{"formula": "monoclinic Nb2Mo4IrPt intermetallic", "sg": "Pm", "xc": "PW91", "density of states within about 0.2 eV of the Fermi level [states/eV per atom]": 1.165}
{"formula": "Cd2PI", "sg": "R3m", "case": "-1.5% biaxial strain in the (0001) plane, other dimensions held", "xc": "DFT (LDA)", "remark": "without LO-TO splitting", "highest zone-center phonon frequency [cm-1]": 317}
{"formula": "orthorhombic TmNiSn4 intermetallic", "sg": "Cmmm", "xc": "DFT-PBE", "volume [Å³/atom]": 23}
{"formula": "rhombohedral sodium lithium tantalum oxide NaLiTa2O6", "sg": "R3", "xc": "MACE-MPA-0 (machine-learned potential)", "shear modulus (Hill average) [GPa]": 70.70, "Young's modulus (Hill average) [GPa]": 172.8, "elastic constant C11 [GPa]": 200.6, "elastic constant C12 [GPa]": 40.96, "elastic constant C13 [GPa]": 60.77, "elastic constant C33 [GPa]": 206.4}
{"formula": "cubic lanthanum aluminate", "case": "(001) in-plane biaxial strain of -0.8%", "xc": "DFT-PBEsol", "mean electron effective mass [m_e]": 0.51}
{"formula": "GeSi5", "sg": "Imm2", "case": "at 6 GPa", "xc": "DFT (LDA)", "volume [Å³/atom]": 19}
{"formula": "rhombohedral tantalum niobium carbide Ta4NbC5", "sg": "R-3m", "case": "(0001) in-plane biaxial strain of +3%", "xc": "DFT (LDA)", "volume [Å³/atom]": 11}
{"formula": "rhombohedral titanium tantalum carbide TiTaC2", "sg": "R-3m", "xc": "DFT-PBEsol", "density of states within about 0.2 eV of the Fermi level [states/eV per atom]": 0.297, "mean Fermi velocity [10⁵ m/s]": 6.729}
{"formula": "orthorhombic Ge1 I3 Tl1", "sg": "Cmcm", "xc": "PET-MAD-S 1.6 (machine-learned potential)", "shear modulus (Hill average) [GPa]": 9.62, "Young's modulus (Hill average) [GPa]": 24.73, "Poisson's ratio (Hill average)": 0.285, "longitudinal speed of sound in a polycrystal [km/s]": 2.338, "transverse speed of sound in a polycrystal [km/s]": 1.281, "elastic Debye temperature [K]": 127.3}
{"formula": "VSn2S3Se3", "sg": "P3m1", "xc": "DFT-HSE06", "largest spin moment on one atom [μB]": 1.431}
{"formula": "1T-hafnium diselenide", "sg": "P-3m1", "case": "(0001) in-plane biaxial strain of +1%", "xc": "DFT-HSE06", "computed smallest direct gap [eV]": 2.056, "lab value": "unstrained HfSe2 (1T, P-3m1): smallest direct gap 2.02 eV (reflectivity)"}
{"formula": "Ga4P3As", "sg": "Amm2", "xc": "DFT (LDA)", "volume [Å³/atom]": 20}
{"formula": "Li5GaN2Te", "sg": "P4/mmm", "xc": "DFT-HSE06", "computed band gap [eV]": 1.4}
{"formula": "rhombohedral Cd1 Pb1 S1 Se1", "sg": "R3m", "xc": "r²SCAN+D3(BJ)", "hole mass (harmonic mean over directions) [m_e]": 0.446}
{"formula": "Br3 Cl1 Cr2 I2", "case": "two-dimensional (2D) nanosheet, +0.5% in-plane biaxial strain", "xc": "DFT-HSE06", "remark": "doubtful", "electron affinity [eV]": 4.6}
{"formula": "MgAlSe2I", "sg": "P2/m", "case": "+1.8% shear strain between [001] and [010]", "xc": "PBE+D3(BJ)", "computed band gap [eV]": 1.1}
{"formula": "rhombohedral potassium sodium fluoride KNaF2", "sg": "R-3m", "xc": "DFT-PBE", "volume [Å³/atom]": 16}
{"formula": "NaVGe2O6", "sg": "C2/c", "xc": "PBE+U", "formation energy [eV/atom]": -2.3}
{"formula": "AgScSTe", "sg": "P1", "xc": "PET-OMat-S (machine-learned potential)", "shear modulus (Hill average) [GPa]": 8.09, "Young's modulus (Hill average) [GPa]": 22.69, "Poisson's ratio (Hill average)": 0.403, "longitudinal speed of sound in a polycrystal [km/s]": 3.330, "transverse speed of sound in a polycrystal [km/s]": 1.342, "elastic Debye temperature [K]": 147.5}
{"formula": "rhombohedral S4 Se3 Zn7", "sg": "R3m", "xc": "MACE-MPA-0 (machine-learned potential)", "remark": "without LO-TO splitting", "highest zone-center phonon frequency [cm-1]": 309}
{"formula": "monoclinic HZO", "sg": "Pc", "case": "16 GPa", "xc": "DFT-PBE", "remark": "doubtful", "mean electron effective mass [m_e]": 1.66}
{"formula": "tetragonal tungsten molybdenum oxide WMoO6", "sg": "P4/mmm", "case": "4 GPa", "xc": "vdW-DF-cx", "density of states within about 0.2 eV of the Fermi level [states/eV per atom]": 0.104}
{"formula": "monoclinic C2 N5 Ti7", "sg": "C2/m", "case": "ordered C2/m structure with 43% unlike-atom pairs", "xc": "SevenNet-0 (machine-learned potential)", "volume [Å³/atom]": 10}
{"formula": "MgTe3", "sg": "P-421m", "xc": "PET-OMat-S (machine-learned potential)", "bulk modulus [GPa]": 17}
{"formula": "SrHfO3", "sg": "P4/mbm", "case": "+0.75% uniaxial strain along [110]", "xc": "DFT-PBEsol", "volume [Å³/atom]": 14}
{"formula": "rhombohedral Ag1 Bi1 Se1 Te1", "sg": "R3m", "xc": "MACE-MPA-0 (machine-learned potential)", "volume [Å³/atom]": 34}
{"formula": "monoclinic sodium silver bromide NaAg4Br5", "sg": "C2/m", "case": "(001) in-plane biaxial strain of +1.6%", "xc": "WC", "computed band gap [eV]": 1.0}
{"formula": "alumotantite (aluminum tantalate)", "case": "(010) in-plane biaxial strain of +1.6%", "xc": "DFT-r2SCAN", "lowest optical phonon at the zone centre (negative if imaginary) [cm⁻¹]": 80.15}
{"formula": "hexagonal scandium rhenium germanide ScRe6Ge6", "sg": "P6/mmm", "xc": "DFT-PBE", "formation energy [eV/atom]": 0.1}
{"formula": "orthorhombic FePtPdNi intermetallic", "sg": "Pmmm", "case": "(001) in-plane biaxial strain of -3.6%", "xc": "MACE-MPA-0 (machine-learned potential)", "energy relative to the unstrained cell [meV/atom]": 34.63, "mean in-plane stress, positive in tension [GPa]": -12.61}
{"formula": "tetragonal zinc tin oxide ZnSnO2", "sg": "P4mm", "xc": "PBE+D3(BJ)", "volume [Å³/atom]": 17}
{"formula": "Co3Pt2Cu3", "sg": "P-4m2", "xc": "TPSS", "computed band gap [eV]": 0.0}